DFT results

r2SCAN meta-GGA gives Ti4CoNiAl5 in Pm a calculated band gap Eg of 0.00 eV.

HSE06 hybrid DFT gives the (110) surface of Hf2Pt2InSb in I-42d (4.5 Å film) a calculated band gap Eg of 0.29 eV.

PBEsol+DMFT gives BaCu6O8Sr in Immm a calculated band gap Eg of 0.00 eV.

HSE06 hybrid DFT predicts that the (100) surface of Mo2Rh2Pt5 in C2/m (12.4 Å film) has a calculated band gap Eg of 0.00 eV.

r2SCAN meta-GGA gives the (001) AuPd4 surface in Immm (slab thickness = 13.9 Å) a calculated band gap Eg of 0.00 eV.

HISS+SOC gives a sheet of MoTe2 in P-6m2 (3 layers) a calculated band gap Eg of 1.15 eV. Experiment gives MoTe2 (phase not stated) an optical gap of 1.1 eV (monolayer, A-exciton energy).

r2SCAN+SOC predicts that the (10-10) AsMgRu surface in P-62m (slab thickness = 5.8 Å) has a calculated band gap Eg of 0.00 eV.

HSE06 hybrid DFT predicts that the (001) surface of Cu3Nb2O8 in P-1 (17.3 Å film) (remark: not the ground state) has a calculated band gap Eg of 2.97 eV. In experiments on Cu3Nb2O8 (P-1), the band gap is 2.5 eV (film, 145 nm, 295 K, UV-vis absorption edge).